Simulation summary

| formula | symmetry | system | functional | remark | result | measured |
|---|---|---|---|---|---|---|
| TiMnCoGa | F-43m | -1.6% biaxial strain in the (001) plane | MACE-MPA-0 (machine-learned potential) | - | V/N 12.6 Å³ per atom | - |
| SrRh4P3 (strontium rhodium phosphide) | P4/mmm | - | PBEsol | - | V/N 16.3 Å³ per atom | - |
| IrLa4S2Se | P2/m | - | HSE06 | - | density of states within about 0.2 eV of the Fermi energy 0.524 states/eV per atom | - |
| Zn-Zr-Pd compound ZnZrPd2 | P63/mmc | - | PBEsol | - | lowest zone-center optical phonon frequency (negative if imaginary) 69.81 1/cm | - |
| BaAl2TiO6 (barium aluminum titanium oxide) | P4/mmm | using the BaAl2HfO6 cell parameters | GW (G0W0 from r2SCAN) | - | calculated lowest direct band-gap energy E_dir 1.611 eV | - |
| Al6BInN8 | P3m1 | - | r²SCAN | - | V/N 10.5 Å³ per atom | - |
| W-Pd-Cu compound WPd3Cu2 | P4/mmm | +2% biaxial strain in (001), no Poisson relaxation | HSE03 | - | calculated band gap 0.00 eV | - |
| CSi5 | R32 | ε_biax = +1% in the (0001) plane | Tersoff (force field) | - | V/N 16.1 Å³ per atom | - |
| Ru-Pt-Ni-Al compound RuPt2Ni2Al5 | P4mm | - | PET-OMat-S (machine-learned potential) | - | bulk modulus K 174 GPa | - |
| SnGe | Amm2 | -0.5% uniaxial strain along [100] | LDA | doubtful | strain energy 0.223 meV/atom | - |
| Cu2GeHgS3Se | Cm | - | PET-OMAD-S (machine-learned potential) | - | bulk modulus K 72 GPa | - |
| Hf4ZnGaN2 | P-6m2 | +3% uniaxial strain along [11-20] | r²SCAN | - | mean lateral strain ε_lat -0.758 % | - |
| beta-Co2O7P2 | - | 120° magnetic spiral | LDA | - | magnetic moment 0.00 μ_B/atom | - |
| Fe5Si (iron silicide) | P-3m1 | ε_biax = +1% in the (0001) plane | LDA | - | magnetic moment 1.47 μ_B/atom | - |
| Be3N2 | P63/mmc | -1.5% biaxial strain in the (0001) plane | HSE06 | - | calculated band gap 4.58 eV | Be3N2 (Ia-3): band gap 3.8 eV (film, ellipsometry) |
| GeLa6Pb2 | Amm2 | - | SevenNet-0 (machine-learned potential) | doubtful | lowest zone-center optical phonon frequency (negative if imaginary) 29.10 1/cm | - |